Simulation summary

r2SCAN predicts that Y3Pd4Zn7 [C2/m] has a mean atomic volume of 17.7 Å^3/atom.

r²SCAN+U gives Tl2CdNp3O12 [C2/m] a mean atomic volume of 18.8 Å^3/atom.

r2SCAN gives antiperovskite Ho3InN a mean atomic volume of 21.6 Å^3/atom. Measurements on it find a volume of 21.59 Å³/atom (diffraction).

r2SCAN predicts that Ta5Nb4V [P4/mmm] has a mean atomic volume of 17.7 Å^3/atom.

r²SCAN+rVV10 gives PdAl2Cl8 [P21/c] a mean atomic volume of 26.7 Å^3/atom. Measurements on it find a volume of 28.45 Å³/atom (diffraction).

r2SCAN predicts that Na2TlLaF8 [Pmmm] has a mean atomic volume of 13.9 Å^3/atom.

r²SCAN+U gives ZnMnTi(PO4)3 [Cc] a mean atomic volume of 12.0 Å^3/atom.

r²SCAN+rVV10 predicts that Cs2TiIBr5 [I4mm] has a mean atomic volume of 34.9 Å^3/atom.

r2SCAN predicts that Mg2IrGe [P63/mmc] has a mean atomic volume of 17.3 Å^3/atom.

r²SCAN+rVV10 gives LiPbNpCl6 [P-31c] a mean atomic volume of 27.4 Å^3/atom.

r2SCAN predicts that La2Ni2Al [Cmmm] has a mean atomic volume of 21.8 Å^3/atom.

r2SCAN predicts that MnNi2Ir6 [P-1] has a mean atomic volume of 13.4 Å^3/atom.

r2SCAN predicts that La2RhPd3Sn4 [P-4m2] has a mean atomic volume of 22.5 Å^3/atom.

r2SCAN predicts that La4Co3C5 [C2/m] has a mean atomic volume of 17.0 Å^3/atom.

r²SCAN+rVV10 predicts that Fr2SnS4 [C2/m] has a mean atomic volume of 35.0 Å^3/atom.

r²SCAN+rVV10 predicts that La2Ge2Se [R-3m] has a mean atomic volume of 25.7 Å^3/atom.